Computed values

We ran rVV10 on ReS3SeSn (space group P3m1) (at 1 GPa) and found that its computed bandgap energy is 0.0 eV. When intermetallic Ca2AgSn (space group Amm2) is calculated with revPBE, the computed bandgap energy is 0.0 eV. When intermetallic AgCu3In2 (space group Amm2) (+2.4% biaxial strain in the (001) plane, other dimensions held) is calculated with PBEsol, the mean nearest-neighbour distance is 2.690 Å, the shortest bond length from Ag to its first coordination sphere is 2.656 Å and the longest Ag–X distance (X = first-shell neighbor) is 3.326 Å. When intermetallic NiAg2In (space group P3m1) (at 2 GPa) is calculated with RPBE, the density of states within about 0.2 eV of the Fermi energy is 0.582 states/eV per atom and the average electron speed at the Fermi level is 5.236 10⁵ m/s. When CIn2KSb (space group P4mm) (+3% biaxial strain in the (001) plane) is calculated with MACE-MPA-0 (machine-learned potential), the ΔE vs. the undeformed cell is 8.452 meV/atom and the average of the two in-plane principal stresses (tension taken as positive) is 1.546 GPa. When intermetallic Ti6IrAu (space group Pm-3) is calculated with PBE, the density of states within about 0.2 eV of the Fermi energy is 1.230 states/eV per atom. We ran PBE on rock-salt HfN (space group Fm-3m) and found that its elastic stiffness coefficient c44 is 124.2 GPa, its Poisson's ratio (Voigt–Reuss–Hill average) is 0.250, its longitudinal wave velocity of the polycrystalline aggregate is 5.930 km s⁻¹, its isotropic aggregate VS is 3.423 km s⁻¹ and its Debye characteristic temperature from elastic data is 500.3 K. Experimentally, it has a C44 of 150 GPa (rock salt), a Poisson's ratio of 0.25 (cubic) and a Debye temperature of 421 K (calorimetric). We ran MACE-MPA-0 (machine-learned potential) on magnesium zirconium titanium oxide (Mg2ZrTiO6) (space group Fm-3m) and found that its volume is 13 Å³ per atom. We ran HSEsol on tetragonal perovskite O3PbTi (+1.6% biaxial strain in the (001) plane) and found that its computed direct gap Eg,dir is 3.093 eV. When gold gallium selenide (AuGaSe2) (space group P4/nmm) is calculated with PBE+D3(BJ), the density of states within about 0.2 eV of the Fermi energy is 0.268 states/eV per atom. When CsCl-type MnV is calculated with PBEsol, the volume is 11 Å³ per atom. When MnV (Pm-3m) is measured, the volume is 12.19 Å³/atom (diffraction). When ordered Mg0.5Cd0.5F2 (space group Cmmm) (+3% biaxial strain in the (010) plane, other dimensions held) is calculated with PET-OMAD-S (machine-learned potential), the lowest zone-center optical phonon frequency (negative if imaginary) is 79.97 cm-1. We ran AM05 on AlGeV (space group Fdd2) and found that its heat of formation is -0.3 eV atom⁻¹. We ran r2SCAN on ruthenium cobalt nickel silicide (RuCo2NiSi8) (space group Cm) (+6.75% shear strain between [001] and [010]) (remark: doubtful) and found that its ΔE vs. the undeformed cell is 12.66 meV/atom. We ran vdW-DF-C09 on intermetallic Ag2CuSn (space group P3m1) and found that its volume is 18 Å³ per atom. When palladium nickel germanide (PdNi3Ge4) (space group Pm) (-2.25% uniaxial strain along [001], other dimensions held) is calculated with PBE, the density of states within about 0.2 eV of the Fermi energy is 0.306 states/eV per atom, the ΔE vs. the undeformed cell is 4.236 meV/atom and the stress along the uniaxial loading direction (positive for tension) is -4.228 GPa.